Computed values

When the (100) surface of β-TaNO [P21/c] (9.8 Å film) is calculated with HSE, the theoretical lowest direct bandgap is 2.735 eV. In experiments on bulk TaNO (P21/c), the smallest direct gap is 2.67 eV (powder, optical).
We ran r²SCAN on the (0 1 0) surface of KTlCdSnTe4 [I222, #23] (16.8 Å thin film) and found that its theoretical lowest direct bandgap is 1.518 eV.
When In5PAs4 [Imm2] is calculated with r²SCAN, the theoretical lowest direct bandgap is 0.242 eV.
When an isolated sheet of ZrS3 (zirconium trisulfide) [P2_1/m, #11] (2-layer) is calculated with HISS, the theoretical lowest direct bandgap is 2.401 eV. Experiment gives bulk ZrS3 (ZrSe3 type, P21/m) a smallest direct gap of 2.57 eV (single crystal, E perpendicular to b, optical absorption).
When the (1 0 1) surface of LaZnPO [P4/nmm, #129] (10.9 Å thin film) is calculated with GGA-PBEsol, the theoretical lowest direct bandgap is 0.958 eV. As measured, bulk LaZnPO (P4/nmm) has a band gap of 1.5 eV (approximate).
We ran DFT-LDA on HfSn2S6 [C2/m, #12] and found that its theoretical lowest direct bandgap is 0.762 eV.
When the (010) surface of GaAl3N2P2 [Cm] (5.2 Å film) is calculated with HSE, the theoretical lowest direct bandgap is 2.378 eV.
We ran HSE12s+SOC on the (110) surface of Rb2HgO2 [I4/mmm] (5.8 Å film) and found that its theoretical lowest direct bandgap is 3.597 eV.
When the (11-20) surface of BaTiF6 (barium hexafluorotitanate) [R-3m, #166] (3.7 Å thin film) is calculated with HISS+SOC, the theoretical lowest direct bandgap is 8.142 eV.
When the (1 1 0) surface of Al2SbBi [I-42d, #122] (4.4 Å thin film) is calculated with HSE, the theoretical lowest direct bandgap is 2.024 eV.
We ran HSE on the (110) surface of Zn3S2Se [Cmc21] (7.6 Å film) and found that its theoretical lowest direct bandgap is 3.559 eV.
When the (0 1 0) surface of Ca6SeTe5 [C2/m, #12] (19.8 Å thin film) is calculated with HSE, the theoretical lowest direct bandgap is 2.154 eV.
We ran r²SCAN+D3(BJ)-ATM on the (1 1 0) surface of SrScAgSSe2 [Cmcm, #63] (7.7 Å thin film) and found that its theoretical lowest direct bandgap is 1.984 eV.
We ran r²SCAN+D3(BJ) on PoSbBr [P3m1, #156] and found that its theoretical lowest direct bandgap is 0.448 eV.
When the (0 0 1) surface of FrRb2TaTe4 [I-42m, #121] (9.2 Å thin film) is calculated with HISS, the theoretical lowest direct bandgap is 2.361 eV.
We ran HSE on a (110) film of Al2Se3 (about 7 Å thick) and found that its theoretical lowest direct bandgap is 3.175 eV.
When the (010) surface of Pb5Se3Te2 [Immm] (6.3 Å film) is calculated with HISS+SOC, the theoretical lowest direct bandgap is 0.960 eV.
We ran HSE on the (0 1 0) surface of PtPdTe2Se2 [P2_1/c, #14] (6.5 Å thin film) and found that its theoretical lowest direct bandgap is 0.907 eV.
We ran HSE on BaSbO2Cl [Cmcm] and found that its theoretical lowest direct bandgap is 3.973 eV.
When the (100) surface of Cs2RuO2Cl4 [I4/mmm] (7.2 Å film) is calculated with HSE, the theoretical lowest direct bandgap is 3.229 eV.
When ScInN2 [Pmc2_1, #26] is calculated with HISS, the theoretical lowest direct bandgap is 3.933 eV and the directionally averaged hole effective mass (harmonic mean) is 1.440 mₑ.
When a (010)-oriented film of In5P4Sb (film thickness ~11 Å, {110}-oriented with respect to the parent cubic axes, As in place of the outermost P) is calculated with HSE, the theoretical lowest direct bandgap is 1.127 eV.
We ran HISS on CsLiCl2 [P4/nmm] and found that its theoretical lowest direct bandgap is 7.257 eV.
We ran HSE on MgZn2O3 [P-3m1, #164] and found that its theoretical lowest direct bandgap is 3.735 eV. In the lab, MgZn2O3 (alloy, P63mc) shows a band gap of 3.99 eV (film, optical transmission).
When the (11-20) surface of HfTi2SiC4 [P3m1, #156] (6.7 Å thin film) is calculated with r²SCAN, the theoretical lowest direct bandgap is 1.044 eV.
We ran GGA-PBEsol on the (100) surface of CaMgSi2P4 [I-4] (9.5 Å film) and found that its theoretical lowest direct bandgap is 0.743 eV.
We ran sX-LDA on the (0 1 0) surface of Ge3Si [P2_1/m, #11] (11.8 Å layer with hydrogen surface passivation) and found that its theoretical lowest direct bandgap is 1.379 eV.
We ran HSEsol on the (10-10) surface of GaAl2As3 [P63mc] (10.4 Å film) and found that its theoretical lowest direct bandgap is 1.933 eV.
We ran DFT-LDA on a sheet of InGa3TeSe3 [Cm] (2 layers) and found that its theoretical lowest direct bandgap is 0.751 eV.
We ran N12-SX on the (1 1 0) surface of Zn2SeTe [I-42d, #122] (18.6 Å thin film) and found that its theoretical lowest direct bandgap is 2.492 eV. Experimentally, bulk ZnSe0.5Te0.5 (alloy, F-43m) has a band gap of 2.3 eV.
When RbSbS2 [P-1] is calculated with HSE, the theoretical lowest direct bandgap is 2.771 eV.
We ran GGA-PBEsol on the (1 1 0) surface of Hg2As3Br [C2/c, #15] (12.1 Å thin film) and found that its theoretical lowest direct bandgap is 1.151 eV.